1. tetragonal ScNi2Ge2Si [I4/mmm]: r²SCAN atomic volume 15.0 Å3/atom
2. orthorhombic Ag3VS4 [Pmn21]: DD-r2SCANH with spin-orbit coupling DD-r²SCANH E_g(min. direct) − E_g(fundamental) 0.29 eV
3. tetragonal KCuTe [P4/nmm]: r2SCAN+rVV10 atomic volume 26.5 Å3/atom [expt.: KCuTe (P63/mmc): volume = 28.57 Å³/atom (diffraction)]
4. KCu4Ge2 [R-3m]: r²SCAN total magnetic moment per atom 0.00 Bohr magnetons per atom
5. pyrazine-bridged coordination polymer [Mn(GeF6)(C4H4N2)2]: r2SCAN-D4 CO2 binding energy 49.1 kJ/mol, C2H2 binding energy 52.4 kJ/mol
6. tetragonal CrGeTe2 [P4/mmm]: HSE E_form -0.24 eV atom⁻¹
7. cubic Li2PtSb [F-43m]: r2SCAN+rVV10 atomic volume 15.5 Å3/atom
8. Si: the Si(001) surface with 1 C, 1 Ge and 1 H added, structure b64c11: our DFT code (PBEsol) E_rel (start = 0) -3.90 eV
9. tetragonal SrNi2B2 (103) [I4/mmm], spin-unpolarized: r²SCAN surface energy σ 1.32 J m-2
10. tetragonal Na2SrGeO4 [P-421c]: HSE theoretical E_g (direct) 5.17 eV
11. 20-micron 4H-Al3GaN4 layer with 4E15/cm³ doping: Quantum ESPRESSO (PBE) reverse breakdown voltage V_BR 6090 V, log₁₀ J_tun at breakdown -5.23 A/cm², field at which the electron impact ionization coefficient reaches 10⁴ cm⁻¹ 5.72 MV/cm, E_th,h 4.21 eV
12. GaN: the GaN(10−10) surface with 1 Ga and 4 H added, structure 9ca1e5: our DFT code (PBEsol) E_rel (start = 0) -2.29 eV
13. orthorhombic chromic anhydride [Ama2], neutral O-site vacancy, O-rich conditions: r2SCAN+U energy of formation 0.79 eV
14. orthorhombic YZrNi2 [Pmmn]: r²SCAN atomic volume 18.3 Å3/atom
15. tetragonal HfVCrGa4 [I-4m2]: r²SCAN ρ_calc 8.61 g/cc, energy above the lowest-energy combination of other phases 42 meV atom⁻¹, cohesive energy E_c 4.02 eV atom⁻¹, density of states at the Fermi level 0.68 per eV per atom
16. hexagonal close-packed elemental lead (10-10): GGA-PBE surface energy σ 0.29 J m-2 [expt.: Pb (Fm-3m): mean surface energy = 0.56 J/m² (generally measured just below melting point)]
17. hexagonal KPbBiF6 [P-6]: r2SCANh E_form -2.71 eV atom⁻¹
18. Ca3NiCu2 [Cmcm], (010) surface: RPBE RPBE activation energy for NH3 dissociation from the gas phase 0.33 eV, activation barrier E_a for NH3(ads) dissociation calculated with the RPBE functional 0.85 eV, RPBE transition-state energy for NH3 dissociation 0.33 eV, RPBE molecular adsorption energy of NH3 -0.52 eV, RPBE dissociative adsorption energy of NH3 (adjacent fragments) -0.99 eV
19. Mg3InP3 [P21/c]: r²SCAN total magnetic moment per atom 0.00 Bohr magnetons per atom
20. cubic La3PbC [Pm-3m]: r2SCAN+rVV10 E_form -0.58 eV atom⁻¹
21. ZrO2: monoclinic ZrO2 with 2 O, 1 Si and 1 H added, and 1 Zr removed, in charge state −1, structure a628e2: our DFT code (PBEsol) E_rel (start = 0) -0.76 eV
22. Heusler Ru2TaGa: r²SCAN atomic volume 14.5 Å3/atom
23. KBaSrIr [P3m1]: r²SCAN ρ_calc 3.93 g/cc, energy above the lowest-energy combination of other phases 139 meV atom⁻¹, cohesive energy E_c 3.02 eV atom⁻¹, density of states at the Fermi level 0.64 per eV per atom
24. monoclinic Cu5Hg2Ga5Cl24 [P2]: HSE theoretical band gap with SOC 1.77 eV
25. triclinic Rb4HfO4 [P-1]: HSE theoretical E_g (direct) 4.17 eV
26. tetragonal Ba2SbH (110) [P4/nmm]: r2SCAN+rVV10 surface energy σ 0.60 J m-2
27. orthorhombic BaCdSiS4 [Ama2]: r²SCAN atomic volume 26.3 Å3/atom
28. MoS2: monolayer MoS2 with 1 C added and 2 S removed, structure 968907: our DFT code (PBEsol) E_rel (start = 0) -1.17 eV
29. KCu2Au4 [P4/mmm]: GGA-PBE E_form -0.09 eV atom⁻¹
30. cubic NaCaPtSn [F-43m]: r²SCAN E_form -0.61 eV atom⁻¹
31. orthorhombic TlGeON [Pca21]: HSE06+D3 E_form -0.66 eV atom⁻¹
32. Hf10N13 [C2/m]: r²SCAN ρ_calc 10.75 g/cc, cohesive energy E_c 7.29 eV atom⁻¹, density of states at the Fermi level 0.047 per eV per atom